DFT results

RbTh2Sb3 (P-3m1) by hybrid DFT (HSE06) => calculated smallest direct gap 1.05 eV, calculated SOC-corrected band gap 0.42 eV
Ba2CdZrO5 (Ima2) by DFT (r2SCAN) => cell volume per atom 16.9 A^3/atom
CaMg7O8 (Fm-3m) by PBEsol ΔSCF, scaled to measurement => estimated lowest 4f→5d absorption energy of Ce³⁺ 2.93 eV
Sc2Os (Fd-3m) by DFT (r2SCAN) => shear modulus of elasticity 41 GPa, modulus of elasticity 109 GPa
Li2BeSi2Te2Se4 (Fdd2) by r2SCANh => formation energy -0.76 eV per atom
BaLu2Hf4S12 (P1), spin polarization neglected by r2SCAN+rVV10 => ρ 5.49 g/cc, cohesive energy Ec 5.98 eV per atom
spinel cadmium aluminate by DFT (r2SCAN) => ρ 5.22 g/cc, ΔE vs. competing phases 28 meV per atom, cohesive energy Ec 5.49 eV per atom
Ca2Ta8C9 (R-3m) by revTPSS => formation energy -0.56 eV per atom
Be3ScN3 (P63/mmc) by DFT (r2SCAN) => formation energy -1.41 eV per atom
Ti3SnC2 MAX phase by DFT (r2SCAN) => cell volume per atom 13.3 A^3/atom
In2Ga3AlAs6(01-1) (P1) by r2SCAN+rVV10 => surface formation energy 0.94 J/m²
CuPd(HCO3)(NO3)3 (P21) by r2SCAN+U+rVV10 => ΔE vs. competing phases 43 meV per atom
Mg2GeSe3 (P-3m1), H(i) by the study of a defect (r2SCAN, against HSE06's band edges) => mid-gap defect formation energy in the most favourable chemical-potential limit 2.06 eV
Te4S5 (C2) by HSE06 with spin-orbit coupling => calculated E_gap 1.41 eV
Cu2Nb8O21 (C2/m) by DFT (r2SCAN) => magnetization M 0.00 μB/atom
NaFe(CO3)(SeO3) (R3), (0001) surface by r2SCAN+U (remark: may be polar) => surface formation energy 0.36 J/m²
Li2SrAl2O2N2 (P42/m) by DFT (r2SCAN) => K0 116 GPa
Na4P2Se6 (P-1) by r2SCAN+rVV10 => formation energy -0.82 eV per atom
GaAl(NH3)Se3 (P21) by hybrid DFT (HSE06) => band gap Eg of an isolated single layer at the HSE06 level 1.98 eV
antiperovskite Mg3SbN by DFT (r2SCAN) => ρ 4.24 g/cc, ΔE vs. competing phases -35 meV per atom, cohesive energy Ec 3.25 eV per atom
CsLiO (Cmce) by r2SCAN+rVV10 => formation energy -1.57 eV per atom
Lu7Pt16Cu8Al (P4/mmm) by DFT (r2SCAN) => cell volume per atom 15.8 A^3/atom
Li2CaO2 (P-3m1) by hybrid DFT (HSE06) => calculated E_gap 6.39 eV
YAgF4 (Cm), (110) surface by DFT (r2SCAN) => surface formation energy 0.64 J/m²